Na2Cd3Si3O10 (C2/c): theory against experiment

Volume
- calculated, r²SCAN: 12.85 Å³/atom
- experiment: 12.68 Å³/atom (diffraction)
- experiment: 12.45 Å³/atom (diffraction)